Computed values

Compound	Symmetry	Case	Functional	E_vac − E_CBM [eV]	measured
ordered CdS₀.₈Se₀.₂ (100)	Imm2	8.3 Å film	PBEsol+D3	4.41	-
InS	P6₃/mmc	2D sheet, 3 layers	PBE+D3	4.97	-
alpha-GeSe	Pnma	2D sheet, 2 layers	rev-vdW-DF2	3.73	GeSe (Pnma): electron affinity = 4.27 eV (ionisation energy less the band gap)
tetragonal BaO₂ (001)	I4/mmm	3.4 Å film	DFT-PBEsol	1.76	-